r2SCAN predicts that Zn2Sc2O5 (space group P21/c) has a volume of 11.8 Å^3/atom.

r2SCAN predicts that PtCo2V (space group Pmmn, No. 59) has a D_calc of 12.15 g/cm3, an energy above the lowest-energy combination of other phases of 143 meV/atom, a cohesive energy of 5.15 eV per atom and a density of states at the Fermi level of 0.79 per eV per atom.

r2SCAN gives LaSr (space group P2/c, No. 13) a D_calc of 4.05 g/cm3, a cohesive energy of 2.72 eV per atom and a density of states at the Fermi level of 0.67 per eV per atom.

r2SCAN predicts that NbTiAgO5 (space group P21/c, No. 14) has a volume of 13.6 Å^3/atom.

r2SCAN predicts that PtCo (space group P63/mmc, No. 194) has a largest atomic magnetic moment of 2.16 Bohr magnetons, a saturation magnetization of 1.01 T, a magnitude of the spin polarization at the Fermi level of 65 % and a lowest energy among non-FM spin configurations, referenced to FM of 75 meV per magnetic atom. Measurements on PtCo (L1_0, P4/mmm) find a saturation magnetisation of 1.02 T. Measurements on PtCo (P4/mmm) find an ordered moment of 1.7 μB (powder, for Co, neutron diffraction).

r2SCAN+U predicts that WIn3O6 (space group R-3, No. 148) has a D_calc of 8.20 g/cm3 and an energy above the lowest-energy combination of other phases of 101 meV/atom.

r2SCAN+rVV10 gives Sc2Zn2S5 (space group Cm, No. 8) a formation enthalpy of -1.65 eV per atom.

r2SCAN+rVV10 predicts that Bi5Sn3Sc (space group Pm, No. 6) has a volume of 31.6 Å^3/atom.

r2SCAN predicts that AlBeLiO3 (space group R3m, No. 160) has a K0 of 172 GPa.

r2SCAN gives CaNF (space group C2/m, No. 12) a computed energy band gap of 1.23 eV.

r2SCAN gives calcium ferrite-type CaAl2O4 (space group Pnma) a net magnetic moment μ of 0.00 μB per atom.

PBEsol gives AlGaPt (space group F-43m, No. 216) a D_calc of 9.42 g/cm3, an energy above the lowest-energy combination of other phases of 26 meV/atom and a density of states at the Fermi level of 0.38 per eV per atom.